First-principles data

Within r²SCAN, Al substituting for Ga in WRu2Ga (P4/mmm) (1 in 8) is found to have an average DOS within approximately ±0.4 eV of the Fermi level of 0.569 states/eV per atom.
monoclinic V5S8 (C2/m) was studied in optPBE-vdW, where its average DOS within approximately ±0.4 eV of the Fermi level equals 0.671 states/eV per atom, its spin polarization around the Fermi energy equals 17.90 % and its highest spin magnetic moment among all atomic sites equals 1.470 μB. Experiment gives it an ordered moment of 1.5 μB (for V, neutron diffraction).
TiBi (P213) was studied in DFT-LDA, where its average DOS within approximately ±0.4 eV of the Fermi level equals 0.762 states/eV per atom.
A manganese-on-vanadium substitution in trigonal VNbP (P31m) (1 of 9 replaced) was studied in r²SCAN, where its average DOS within approximately ±0.4 eV of the Fermi level equals 0.549 states/eV per atom.
NbS (P3m1) was studied in r2SCAN+D3(BJ), where its average DOS within approximately ±0.4 eV of the Fermi level equals 0.557 states/eV per atom.
Within r2SCAN+SOC, a tin-on-aluminum substitution (next to 3 Ag and 9 Al) in rhombohedral AlAg (R-3m) (1 of 16 replaced) (remark: doubtful) is found to have an average DOS within approximately ±0.4 eV of the Fermi level of 0.263 states/eV per atom.
hexagonal Cu3Pd2Ba (P6/mmm) was studied in HSE, where its average DOS within approximately ±0.4 eV of the Fermi level equals 0.241 states/eV per atom.
RuMn3S6 (R-3) was studied in HSE (remark: not the ground state), where its average DOS within approximately ±0.4 eV of the Fermi level equals 0.304 states/eV per atom, its spin polarization around the Fermi energy equals 99.12 % and its highest spin magnetic moment among all atomic sites equals 4.176 μB.
The neutral strontium vacancy in hexagonal Au2Pd3Sr (P6/mmm) (36-atom supercell) was studied in TASK, where its average DOS within approximately ±0.4 eV of the Fermi level equals 0.565 states/eV per atom.
The neutral platinum vacancy in orthorhombic Ni3PtCo2 (Amm2) (36-atom supercell) was studied in GGA-PBEsol, where its average DOS within approximately ±0.4 eV of the Fermi level equals 1.241 states/eV per atom, its spin polarization around the Fermi energy equals -65.51 %, its total spin moment per cell equals 34.88 μB and its highest spin magnetic moment among all atomic sites equals 1.830 μB.
Within GGA-PBEsol, the neutral lanthanum vacancy (site 1 of 5) in tetragonal BiLa14Mg (P4/mmm) (32-atom supercell) is found to have an average DOS within approximately ±0.4 eV of the Fermi level of 1.408 states/eV per atom.
Within GGA-PBEsol, the neutral zinc vacancy (next to 4 Ir and 8 Zn) in tetragonal Zn5CuIr2 (I4/mmm) (32-atom supercell) is found to have an average DOS within approximately ±0.4 eV of the Fermi level of 0.335 states/eV per atom.